First-principles data

compound & symmetry & system & theory & remark & result & experiment \\
\hline
BaK$_{2}$Si$_{4}$ & Ima2, orthorhombic & ε$_{biax}$ = +1.5% in the (001) plane, all other strains zero & DFT (PBE) & - & elastic strain energy 1.919 meV atom⁻¹; ⟨σ$_{∥}$⟩ (tension positive) 0.632 GPa & - \\
TiW$_{2}$GeSi$_{5}$ & I4mm, tetragonal & (001) in-plane biaxial strain of +3% & PET-MAD-S 1.6 (machine-learned potential) & - & elastic strain energy 27.75 meV atom⁻¹; ⟨σ$_{∥}$⟩ (tension positive) 10.23 GPa & - \\
HfTe2 & P-3m1 & - & r2SCAN meta-GGA & - & average DOS within approximately ±0.2 eV of the Fermi level 0.225 states/eV per atom; average Fermi velocity 4.698 10⁵ m/s & - \\
ZrHf$_{3}$O$_{8}$ & P-4m2, tetragonal & - & GW (G₀W₀@PBE) & - & theoretical band gap 6.08 eV & - \\
LaPrCl6 & P-6 & +2.4% biaxial strain in the (0001) plane & DFT (PBEsol) & - & cell length a 7.583 Å; c 4.167 Å; volumetric mass density 3.941 g cm⁻³; mean nearest-neighbor separation 2.871 Å; shortest bond length from Pr to its first coordination sphere 2.856 Å; largest Pr–ligand distance in the first coordination shell 2.981 Å & - \\
Pd$_{5}$Zr & F-43m, cubic & - & PET-OMat-S (machine-learned potential) & - & volume per atom 16.6 Å³/atom & - \\
Mg$_{8}$S$_{4}$Se$_{3}$Te & P3m1, trigonal & ε$_{biax}$ = +2.25% in the (0001) plane, all other strains zero & HSE06@PBE & - & theoretical lowest direct band-gap energy E$_{dir}$ 2.015 eV & - \\
SnO & - & sheet & rSCAN & - & E$_{vac}$ − E$_{VBM}$ 5.86 eV & - \\
Al$_{4}$As$_{3}$P & P-43m, cubic & - & r2SCAN meta-GGA & - & formation energy from the elements -0.66 eV atom⁻¹ & - \\
rhombohedral graphite (C) & R-3m, rhombohedral & R-3m starting geometry (form 1) & GFN1-xTB (tight binding) & - & bulk elastic modulus 181 GPa & C (diamond): bulk modulus 443 GPa (isothermal) \\
PtNbSe$_{2}$Te$_{2}$ & P3m1, trigonal & - & DFT (PBE) & doubtful: it includes the strain energy of another functional's geometry & formation energy from the elements -0.48 eV atom⁻¹ & - \\
PbTiBa$_{2}$O$_{6}$ & Amm2, orthorhombic & (001) in-plane biaxial strain of +3% & LDA+U & - & elastic strain energy 20.55 meV atom⁻¹; ⟨σ$_{∥}$⟩ (tension positive) 7.503 GPa & - \\
Pb5Si3C4 & Pm & - & revTPSS & - & theoretical band gap 0.00 eV & - \\
AgRbS & P4/nmm, tetragonal & - & PET-MAD-S 1.6 (machine-learned potential) & without LO-TO splitting & highest Γ-point phonon frequency 211 cm^-1 & - \\
TaBiBa$_{2}$O$_{6}$ & P4/mmm, tetragonal & 8 GPa & DFT (PBE) & doubtful & average DOS within approximately ±0.2 eV of the Fermi level 0.108 states/eV per atom & - \\
MoSiC2 & P63mc & +2% uniaxial strain along [0001] & PET-OMat-S (machine-learned potential) & - & elastic strain energy 4.447 meV atom⁻¹; uniaxial tensile stress (negative in compression) 5.768 GPa & - \\
PtCo$_{2}$Fe$_{3}$ & P4/mmm, tetragonal & (001) in-plane biaxial strain of -2.25% & DFT (PBEsol) & - & volume per atom 11.7 Å³/atom & - \\
antifluorite Rb$_{2}$S & - & - & DFT (PBEsol) & - & cell length a 7.679 Å; volumetric mass density 2.978 g cm⁻³; mean nearest-neighbor separation 3.325 Å; shortest bond length from S to its first coordination sphere 3.325 Å; largest S–ligand distance in the first coordination shell 3.325 Å & a = 7.64 Å (CaF2 type (C1)), density 2.912 g/cm³ (given as specific gravity) \\
hexagonal Gd2O3 & P-3m1 & -1% biaxial strain in the (0001) plane & rigid-ion Morse (force field) & - & volume per atom 14.8 Å³/atom & unstrained Gd2O3 (Ia-3): volume 15.70 Å³/atom (diffraction) \\
Mn$_{2}$Na$_{2}$AsSb & P4mm, tetragonal & - & DFT (PBEsol) & not the ground state & average DOS within approximately ±0.2 eV of the Fermi level 0.617 states/eV per atom; degree of spin polarisation around E$_{F}$ -22.46 %; largest local spin magnetic moment μ$_{spin}$ 2.176 Bohr magnetons & - \\
GaSc$_{2}$Y$_{3}$N$_{6}$ & Cm, monoclinic & - & DFT (PBE) & - & m$_{h}$* (harmonic average over directions) 0.488 m_0 & - \\
InScSi$_{2}$O$_{7}$ & C2, monoclinic & - & PBE0 & - & theoretical band gap 6.22 eV & - \\
Zr$_{2}$HfSiO$_{8}$ & C222, orthorhombic & - & MACE-MPA-0+D3(BJ) (machine-learned potential) & - & volume per atom 12.9 Å³/atom & - \\
L12 SnPd$_{3}$ & Pm-3m, cubic & [111] axis strained uniaxially by -0.5% & MACE-MPA-0+D3(BJ) (machine-learned potential) & without LO-TO splitting & highest Γ-point phonon frequency 212 cm^-1 & - \\
NiH & Fm-3m & - & DFT (PBEsol) & - & average Fermi velocity 4.303 10⁵ m/s & - \\
RbAgO & P4/nmm & on the lattice of RbKO & r2SCAN meta-GGA & doubtful & m$_{h}$* (harmonic average over directions) 2.277 m_0 & - \\
Mo$_{3}$Ta$_{3}$N$_{4}$ & P4mm, tetragonal & [110], [001] shear strain component = +2.25% & DFT (PBE) & - & elastic strain energy 2.458 meV atom⁻¹; tangential stress 2.990 GPa & - \\
BiSbSeTe2 & P21/m & +2.4% uniaxial strain along [100] & PBE+D3(BJ) & - & largest Te–ligand distance in the first coordination shell 3.102 Å; mean lateral strain ε$_{lat}$ -0.782 % & - \\
AlB3N4 & Pm & +2% uniaxial strain along [100] & GLLB-SC & - & m$_{h}$* (harmonic average over directions) 1.054 m_0 & - \\
HgCd$_{5}$S$_{3}$Se$_{3}$ & Cm, monoclinic & (001) in-plane biaxial strain of +1% & DFT (PBE) & - & effective mass of electrons 0.05 m_0 & - \\
TiS$_{3}$ & P2$_{1}$/m, monoclinic & (001) in-plane biaxial strain of +1.5% & GFN1-xTB (tight binding) & - & volume per atom 16.5 Å³/atom & unstrained TiS3 (P21/m): volume 18.12 Å³/atom (293 K, diffraction) \\
Zr$_{3}$Na$_{2}$Cl$_{8}$ & R3m, rhombohedral & - & DFT (PBEsol) & - & m$_{h}$* (harmonic average over directions) 2.231 m_0 & - \\